With GGA-PBEsol, we obtain for a neutral aluminum vacancy defect (site 2 of 2) in rhombohedral Ga3Al2N5 [R3m] (calculated in a cell of 40 atoms) (remark: doubtful: two programs disagree under PBEsol) a total spin magnetic moment of the cell of 1 μB. With GGA-PBE, we obtain for monoclinic Mo6C5 [C2/m] a DOS within ~0.4 eV of E_F of 0.604 states/eV per atom. Calculations on the (110) facet of tetragonal Ta5As4 [I4/m] (20.8 Å slab) with r²SCAN yield a calculated energy band gap of 0.00 eV. Calculations on an arsenic-on-selenium substitution in tetragonal Cd2SeTe [P-4m2] (1 in every 8 substituted) with LDA (remark: doubtful: it includes the strain energy of another functional's geometry) yield a ΔE_sub of 1.67 eV. Calculations on a neutral Si vacancy (next to 1 Si and 3 Sn) in SiSn [R3m] (32-atom cell, Si-rich) with GGA-PBE yield an E_f of 1.42 eV. With GGA-PBEsol, we obtain for orthorhombic HfMo2Si6 [C222] an E_form of -0.55 eV atom⁻¹. Calculations on In [I4/mmm] with r²SCAN yield a calculated energy band gap of 0.00 eV. When In (I4/mmm) is measured, the band gap is 0 eV (a metal, no gap). Calculations on tetragonal Y4Sc2In2SN7 [I4mm] (middle pair) with r²SCAN yield a lattice parameter a of 6.869 Å, a lattice constant c of 19.35 Å and a minimum distance between the two sulfur atoms of 4.816 Å. Calculations on a (001) film of manganese monoboride (thickness ≈ 8 Å) with GGA-PBE yield a work function of 4.82 eV. With r²SCAN, we obtain for a neutral tungsten-on-molybdenum antisite in orthorhombic WMoSi4 [Cmme] (calculated in a cell of 36 atoms) a DOS within ~0.4 eV of E_F of 0.097 states/eV per atom. Calculations on an oxygen-on-nitrogen substitution in Li3N-type trisodium nitride (25% O doping) with LDA yield a DOS within ~0.4 eV of E_F of 0.122 states/eV per atom. With GGA-PBE, we obtain for orthorhombic TaW3Mo2 [Amm2] a DOS within ~0.4 eV of E_F of 0.461 states/eV per atom. With r²SCAN, we obtain for the (001) facet of rock-salt lead monotelluride (19.3 Å slab) an electron affinity χ of 3.45 eV. When PbTe (cubic, Fm-3m) is measured, the electron affinity is 4.6 eV (298 K). With WC, we obtain for Hf substituting for Ca in CaPd2Ge2 [I4/mmm] (1 in 5) (remark: doubtful: it includes the strain energy of another functional's geometry) a ΔE_sub of 1.57 eV. With revTPSS, we obtain for monoclinic Ti3VC2N2 [C2/m] a DOS within ~0.4 eV of E_F of 0.399 states/eV per atom. With GGA-PBEsol, we obtain for the (010) facet of monoclinic silicon(IV) oxide [Cc] (4.4 Å slab) a specific surface energy of 0.57 J m-2. In the lab, SiO2 (amorphous) shows a mean surface energy of 0.26 J/m² (296 K, total surface energy, anhydrous, heat of solution). With GGA-PBEsol, we obtain for a tantalum-on-tungsten substitution (site 4 of 4) in trigonal W4S7Te [P3m1] (1 in every 12 substituted) (remark: doubtful: it includes the strain energy of another functional's geometry) a ΔE_sub of -0.82 eV. With HSE06@PBE, we obtain for orthorhombic GeSi2 [Imma] a calculated minimum direct band gap of 1.536 eV. With GGA-PBE, we obtain for the (100) facet of tetragonal LaGeSi [I-4m2] (8.6 Å slab) a specific surface energy of 0.89 J m-2. With PW91, we obtain for the (100) facet of tetragonal lithium tetrathiophosphate [I-42m] (8.3 Å slab) a valence band maximum below the vacuum level of 5.80 eV. With GGA-PBEsol, we obtain for monoclinic Cs2LiSbI4Br2 [Pm] (remark: doubtful: it includes the strain energy of another functional's geometry) an E_form of -1.24 eV atom⁻¹. With r²SCAN, we obtain for a neutral aluminum vacancy defect (site 2 of 3) in monoclinic Al3GaO6 [Cm] (calculated in a cell of 30 atoms) a calculated width of the largest electronic gap close to E_F of 3.364 eV and a calculated occupied-unoccupied gap of 0.560 eV. As measured, Al3GaO6 (alloy, R-3c) has a band gap of 7.88 eV (film, XPS energy-loss onset). With GGA-PBE, we obtain for Al2NP [P3m1] (remark: doubtful) a G_H of 55.73 GPa, a Hill-averaged Young's modulus of 143.2 GPa, an elastic modulus C11 of 177.3 GPa, an elastic modulus C12 of 76.70 GPa, an elastic modulus C13 of 64.51 GPa and an elastic modulus C33 of 239.7 GPa. With r2SCAN+rVV10+SOC, we obtain for a sheet of trigonal HfSTe [P3m1] (number of layers: 5) (remark: doubtful) a work function of 4.85 eV.